First-principles data

Measurements on AgCl (phase not stated) find a smallest direct gap of 5.46 eV (4.2 K, exciton peak plus binding energy, optical absorption). Calculations on silver chloride (AgCl) (P63/mmc, No. 194) with HSE06+D3(BJ) yield a theoretical minimum direct energy gap of 2.873 eV.

When Na2CO3 (C2/m) is measured, a = 8.905, b = 5.237, c = 6.045 Å (on the paper's own axes). When unstrained Na2CO3 (C2/m) is measured, the density is 2532 kg/m³ (293 K). Calculations on Na2CO3 (C2/m) (+2% biaxial strain in the (010) plane) with DFT (PBE) yield a lattice parameter along the a axis of 9.138 Å, a lattice constant b of 5.284 Å, a cell parameter along the c axis of 6.266 Å, a density of 2.380 g/cm^3, an average distance from each atom to its closest neighbor of 1.696 Å and a minimum first-shell coordination distance d_min of C of 1.301 Å.

Calculations on AlCNa3Se (Ima2, No. 46) (+1% biaxial strain in the (001) plane) with MACE-MPA-0 (machine-learned potential) yield a volume of 20.6 Å3/atom.

With rVV10, we obtain for Fe2IrNi2Pt3 (Pmmm, No. 47) a theoretical bandgap energy of 0.00 eV.

Calculations on ordered Ga0.5Al0.5P (P-4m2, No. 115) with PET-OMat-S (machine-learned potential) yield a lowest q = 0 optical phonon frequency ν_opt (minus sign if imaginary) of 121.5 1/cm.

Calculations on Ga2NP (P-6m2, No. 187) with rVV10 yield a ΔEf of 0.38 eV per atom.

With DFT (PBEsol), we obtain for a sheet of Bi2Te3 a conduction band minimum below the vacuum level of 4.23 eV.

Calculations on CoNi2RuSi8 (P2/m, No. 10) (-3% biaxial strain in the (001) plane) with DFT (PBE) yield an average DOS within approximately ±0.4 eV of the Fermi level of 0.259 states/eV per atom.

Calculations on KLiTa2O6 (Cmmm) with SevenNet-0 (machine-learned potential) (remark: without LO-TO splitting) yield a highest-frequency Γ mode without LO–TO splitting of 894 1/cm.

With MACE-MPA-0 (machine-learned potential), we obtain for BInMg3 (Pm-3m, No. 221) a volume of 19.4 Å3/atom.

With DFT (PBEsol), we obtain for Al3As4Ga2Sb (R3m, No. 160) a lattice parameter along the a axis of 4.087 Å, a cell parameter along the c axis of 50.12 Å, a density of 4.411 g/cm^3 and an average distance from each atom to its closest neighbor of 2.478 Å.

Experimentally, Ca2N2Zn (I4/mmm) has an optical gap of 1.6 eV (roughly, an indirect gap, at 300 K, by diffuse reflectance, on a polycrystal). Calculations on Ca2N2Zn (I4/mmm, No. 139) (+2.4% uniaxial strain along [110], other dimensions held) with HSE06@PBE yield a theoretical bandgap energy of 1.79 eV.